Calculated properties

crystal, space group, case, functional, remark, result, measured
NbMo3C2N2, P-6m2, -, DFT-HSE06, -, mean density of states in a window of roughly ±0.4 eV centred on E_F 0.197 states/eV per atom, -
IrLa2Ca2, P2/m, "rhodium dopant on an iridium site (Rh_Ir), site fraction 1/6", optB88-vdW, -, mean density of states in a window of roughly ±0.4 eV centred on E_F 0.929 states/eV per atom, -
Ta6NbWC4N4, Fmm2, -, DFT-HSE06, -, mean density of states in a window of roughly ±0.4 eV centred on E_F 0.348 states/eV per atom, -
InPtSr, P2_13, -, HISS, -, mean density of states in a window of roughly ±0.4 eV centred on E_F 0.398 states/eV per atom, -
Sc8Si3Te4Se, R-3m, -, DFT-r2SCAN, -, mean density of states in a window of roughly ±0.4 eV centred on E_F 0.330 states/eV per atom, -
Al5NbTi2, I4/mmm, "indium dopant on an aluminum site (In_Al) (next to 8 Al and 4 Nb), site fraction 1/25", DFT-PBEsol, -, mean density of states in a window of roughly ±0.4 eV centred on E_F 0.607 states/eV per atom, -
Hf2GeSb, P6_3/mmc, "neutral germanium vacancy defect (v_Ge), 32 atoms per supercell", DFT-PBEsol, -, mean density of states in a window of roughly ±0.4 eV centred on E_F 0.515 states/eV per atom, -
Pt2Cu, P3m1, "Au substituting for Cu (next to 3 Cu and 9 Pt), 1 in 12", DFT-PBEsol, -, mean density of states in a window of roughly ±0.4 eV centred on E_F 0.844 states/eV per atom, -
Al4PtRh3, Pmmm, -, DFT (LDA), -, mean density of states in a window of roughly ±0.4 eV centred on E_F 0.314 states/eV per atom, -
CsCl-type AlIr, -, "scandium dopant on an iridium site (Sc_Ir), dopant: Sc, 3.12%", r2SCAN+rVV10, -, mean density of states in a window of roughly ±0.4 eV centred on E_F 0.339 states/eV per atom, -
Al4Zr2C5, C2/m, "In substituting for Al (site 1 of 2), 1 in 12", DFT-PBEsol, doubtful: it relaxed to a cell whose proportions differ from the given one's by over 8%, mean density of states in a window of roughly ±0.4 eV centred on E_F 0.171 states/eV per atom, -
Au7Ag5, C2/m, "neutral Ag vacancy (next to 4 Ag and 8 Au), 36-atom cell", r2SCAN+SOC, -, mean density of states in a window of roughly ±0.4 eV centred on E_F 0.262 states/eV per atom, -
Rh6VMg5, Cmmm, -, rev-vdW-DF2, -, mean density of states in a window of roughly ±0.4 eV centred on E_F 0.488 states/eV per atom, -
AlVSc2O6, R3, "tin dopant on a vanadium site (Sn_V), site fraction 1/4", DFT-PBEsol, -, mean density of states in a window of roughly ±0.4 eV centred on E_F 0.280 states/eV per atom; spin polarisation near the Fermi level 99.99 %; net spin magnetisation per cell 7 Bohr magnetons; highest spin moment of any atom 1.677 Bohr magnetons, -
InBaGe, P3m1, "neutral germanium on the indium site (Ge_In), 27 atoms per supercell", DFT-r2SCAN, -, mean density of states in a window of roughly ±0.4 eV centred on E_F 0.426 states/eV per atom, -
tetrataenite (FeNi), -, -, PBEsol+SOC, -, mean density of states in a window of roughly ±0.4 eV centred on E_F 0.826 states/eV per atom; highest spin moment of any atom 2.561 Bohr magnetons; magnitude of the largest atomic orbital magnetic moment 0.052 Bohr magnetons, "FeNi (alloy, Fm-3m): ordered moment = 2.6 μB (for Fe, neutron diffuse scattering)"
Zr8N3O2, C2/m, "tin dopant on a zirconium site (Sn_Zr) (next to 2 N and 2 O), site fraction 1/16", DFT-HSE06, -, mean density of states in a window of roughly ±0.4 eV centred on E_F 0.329 states/eV per atom, -
B2 Mo0.5W0.5, -, -, rSCAN, -, mean density of states in a window of roughly ±0.4 eV centred on E_F 0.490 states/eV per atom, -
CuAg7, Fm-3m, "cobalt dopant on a copper site (Co_Cu), site fraction 1/4", DFT-r2SCAN, -, mean density of states in a window of roughly ±0.4 eV centred on E_F 0.273 states/eV per atom; spin polarisation near the Fermi level -4.70 %; net spin magnetisation per cell 2.046 Bohr magnetons; highest spin moment of any atom 2.063 Bohr magnetons, -
Ag5Y, F-43m, "neutral yttrium on the silver site (Y_Ag) (6-fold site), 24 atoms per supercell", DFT (LDA), -, mean density of states in a window of roughly ±0.4 eV centred on E_F 0.447 states/eV per atom, -
Ga4AuCu3Sc4, Pm, -, DFT-r2SCAN, -, mean density of states in a window of roughly ±0.4 eV centred on E_F 0.488 states/eV per atom; energy relative to the composition-weighted average of ScCuGa and ScAuGa in their Pnma forms 5.366 meV atom⁻¹, -
RuW3Ta4, Pmmm, "neutral tantalum vacancy defect (v_Ta) (next to 8 W), 32 atoms per supercell", HSEsol, -, mean density of states in a window of roughly ±0.4 eV centred on E_F 0.498 states/eV per atom, -
AlIn3N3As, P3m1, "neutral nitrogen vacancy defect (v_N) (site 3 of 3), 32 atoms per supercell", DFT (LDA), -, mean density of states in a window of roughly ±0.4 eV centred on E_F 0.129 states/eV per atom, -
Pd3ScCa2As4, P-4m2, "titanium dopant on a scandium site (Ti_Sc), site fraction 1/4", DFT-HSE06, -, mean density of states in a window of roughly ±0.4 eV centred on E_F 0.271 states/eV per atom, -